compound & space group & case & method & remark & result & measured \\
\hline
L12 LaSn3 & Pm-3m & - & DFT (PBEsol) & - & Hill-averaged shear modulus GH 32.80 GPa; VRH-averaged elastic modulus E 83.99 GPa; elastic stiffness constant C11 93.92 GPa; elastic stiffness constant C12 48.59 GPa; elastic stiffness constant C44 42.03 GPa; Poisson's ratio from the Hill-averaged bulk and shear moduli 0.280 & Young's modulus 64 GPa (nanoindentation), C11 70.5 GPa (295 K, inelastic neutron scattering), C12 42 GPa (295 K, inelastic neutron scattering), C44 33.5 GPa (295 K, inelastic neutron scattering) \\
TaYS4 & No. 13 & - & DFT (PBEsol) & doubtful & static dielectric constant 22 & - \\
zinc-blende GaP & - & at 1.5 GPa & PBE0@PBE & - & calculated minimum direct band gap 3.646 eV & GaP (F-43m) at ambient pressure: smallest direct gap 2.78 eV (E0 end point of the alloy series) \\
cubic Na3SbSe4 & I-43m & +0.5% biaxial strain in the (001) plane & r2SCAN meta-GGA & - & calculated band gap 1.4 eV & - \\
Al6Ru & No. 148 & - & DFT (PBEsol) & - & bulk elastic modulus 122 GPa & - \\
Cd2CaSb2 & No. 164 & - & DFT (PBEsol) & - & formation energy -0.5 eV atom⁻¹ & - \\
3R-RhCuO2 & - & +1.6% biaxial strain in the (0001) plane & optB88-vdW & - & average volume per atom 12 A^3/atom & unstrained RhCuO2 (R-3m): volume 11.71 Å³/atom (diffraction) \\
antifluorite SnMg2 & No. 225 & at 1 GPa & DFT-LDA & - & DOS near EF (about ±0.2 eV) 0.068 states/eV per atom & - \\
half-Heusler TiNiSn & F-43m & - & PBE0 & - & calculated band gap 1.4 eV & - \\
rock-salt PbS & - & +1.2% biaxial strain in the (001) plane & GW (G₀W₀@PBE) & - & calculated minimum direct band gap 0.829 eV & unstrained PbS (rocksalt, Fm-3m): smallest direct gap 0.41 eV (300 K) \\
fcc Cu & - & +2.25% biaxial strain in the (001) plane, other dimensions held & r2SCAN meta-GGA & - & DOS near EF (about ±0.2 eV) 0.292 states/eV per atom; Fermi velocity averaged over the Fermi surface 11.29 10⁵ m/s; free-carrier plasma energy averaged over all directions 9.097 eV; intraband plasma frequency ωp (E ∥ ab) 9.107 eV; Drude plasma frequency for light polarized along c 9.077 eV; direction-averaged resistivity scaling figure of merit (ρ0λ) 6.773 10⁻¹⁶ Ω m² & unstrained Cu (Fm-3m): plasma energy 8.9 eV, plasma energy 9.3 eV (bulk, Drude parameter), plasma energy 8.8 eV (Drude fit to optical data) \\
MoHfN2 & No. 187 & - & r2SCAN meta-GGA & - & bulk elastic modulus 303 GPa & - \\
bcc Ta & - & +0.5% biaxial strain in the (001) plane & r2SCAN meta-GGA & - & DOS near EF (about ±0.2 eV) 1.258 states/eV per atom; Fermi velocity averaged over the Fermi surface 6.154 10⁵ m/s; free-carrier plasma energy averaged over all directions 8.824 eV; intraband plasma frequency ωp (E ∥ ab) 8.774 eV; Drude plasma frequency for light polarized along c 8.924 eV; direction-averaged resistivity scaling figure of merit (ρ0λ) 4.346 10⁻¹⁶ Ω m² & unstrained Ta (Im-3m): plasma energy 6.2 eV, plasma energy 7.2 eV (295 K, Drude fit) \\
GePbC2 & No. 115 & - & PET-MAD-S 1.6+D3(BJ) (machine-learned potential) & - & formation energy 1.0 eV atom⁻¹ & - \\
YCu & Pm-3m & - & revPBE & - & average volume per atom 21 A^3/atom & - \\
α-AlH3 & - & +1.5% biaxial strain in the (0001) plane & DFT (PBE) & - & average volume per atom 9 A^3/atom & unstrained AlH3 (Pnnm): volume 9.52 Å³/atom (293 K, diffraction) \\